DFT results

crystal; symmetry; case; method; remark; result; experiment
LaTeCl; Pnma; -; r2SCAN+rVV10; -; E_form -2.37 eV per atom; -
Zn2SiSe4; I-42m; (101) surface; DFT (r2SCAN); -; surface energy per unit area 0.31 J/m²; -
PbW2; I4/mmm; -; DFT (r2SCAN); -; magnetization M 0.00 μB/atom; -
ZrZnS; P4/nmm; -; hybrid DFT (HSE06); -; magnetization M 0.00 μB/atom; -
Mo2ZrC3; P6_3/mmc; -; DFT (LDA); -; "density 8.27 g/cc; signed distance to the hull of all other phases (positive above) 36 meV/atom; DOS at EF 0.21 per eV per atom"; -
Hf7Ge16OsO48; P2; -; DFT (r2SCAN); -; V/N 13.9 Å3/atom; -
OsMoB4(20-21) surface; P-6m2; -; DFT (r2SCAN); -; surface energy per unit area 2.96 J/m²; -
Sn6Mn6Sc; P6/mmm; -; DFT (r2SCAN); the magnetic order is undecided; "maximum on-site magnetic moment 3.57 Bohr magnetons; volume magnetization μ0M 0.00 T; magnitude of the spin polarisation P at the Fermi energy 0.00 %; energy by which FM order is favored over the best competing order -3 meV per magnetic atom"; ordered moment = 2.15 μB (powder, for Mn, 2 K, neutron diffraction)
Sc2Pd3Ga; P-3m1; -; DFT (r2SCAN); -; magnetization M 0.00 μB/atom; -
AuTa36Si17C18; R3m; -; DFT (r2SCAN); -; theoretical band gap Eg 0.00 eV; -
GaCuFe8; P4/mmm; -; DFT (r2SCAN); -; V/N 12.0 Å3/atom; -
Bi4AlMn4; I4/m; -; DFT (r2SCAN); -; theoretical band gap Eg 0.00 eV; -
Bi2SnS4; R-3m; -; HSE06 with spin-orbit coupling; -; "Eg,dir − Eg (HSE06+SOC) 0.19 eV; Eg(HSE06) − Eg(HSE06+SOC) 0.51 eV"; -
Sc6Cu6Be14Zn3; R-3m; (0001) surface; DFT (r2SCAN); -; surface energy per unit area 1.93 J/m²; -
PaFrO3; Pm-3m; -; r2SCAN+rVV10; -; magnetization M 0.00 μB/atom; -
YAgF4; Pnma; -; hybrid DFT (HSE06); -; "theoretical minimum direct band gap 4.39 eV; theoretical electronic band gap Eg with SOC included 4.31 eV"; -
AlZnAu; F-43m; -; DFT (r2SCAN); -; "shear elastic modulus 19 GPa; modulus of elasticity in tension 53 GPa"; -
Ir2BaP4(100) surface; I4/mmm; -; DFT (r2SCAN); -; surface energy per unit area 0.70 J/m²; -
Mg7La4Ge6; C2/m; -; DFT (r2SCAN); -; "density 4.76 g/cc; cohesion energy 3.66 eV per atom; DOS at EF 0.295 per eV per atom"; -
plumbous oxide(001) surface; P4/ncc; -; HSE06, as a correction to r2SCAN+rVV10; -; "HSE06-calculated ionization energy (IE) 4.48 eV; E_vac − E_CBM (HSE06, most stable face) 1.77 eV"; -
Zn14Ni8Ca; C2/m; -; DFT (r2SCAN); -; E_form -0.17 eV per atom; -
La3Y3O14N2; P-1; -; DFT (r2SCAN); -; "density 4.60 g/cc; signed distance to the hull of all other phases (positive above) 87 meV/atom; cohesion energy 5.99 eV per atom"; -
Ni14VSi; Pmmm; -; DFT (r2SCAN); -; magnetization M 0.46 μB/atom; -
SnHgCu2Te4(001) surface; I-42m; -; RPBE; -; "RPBE-calculated hydrogen adsorption energy ΔE_H* 1.12 eV; CO adsorption energy (RPBE) -0.40 eV; ΔE(*H) − ΔE(*CO) (GGA-RPBE) 1.52 eV"; -
ordered PtSn0.5Ge0.5; Pmmn; -; DFT (r2SCAN); -; E_form -0.52 eV per atom; -
Mg3Cu4TeO8; R-3m; -; hybrid DFT (HSE06); -; magnetization M 0.00 μB/atom; -
Y4O3I4; Pmm2; (010) surface; r2SCAN+rVV10; -; surface energy per unit area 0.95 J/m²; -
IrB6O12; R-3; -; r2SCAN+rVV10; -; B0 30 GPa; -
MnCo2Al4; R-3m; -; DFT (r2SCAN); -; "maximum on-site magnetic moment 3.17 Bohr magnetons; volume magnetization μ0M 0.00 T; magnitude of the spin polarisation P at the Fermi energy 0.00 %; energy by which FM order is favored over the best competing order -15 meV per magnetic atom"; -
ZnFe3; Fm-3m; -; DFT (r2SCAN); -; V/N 12.2 Å3/atom; -
Cu2SiO3; Amm2; (010) surface; DFT (r2SCAN); -; surface energy per unit area 0.51 J/m²; -
beta-copper(I) gallium oxide; -; -; r2SCAN+rVV10; -; B0 111 GPa; CuGaO2 (delafossite, R-3m): bulk modulus = 202 GPa (powder)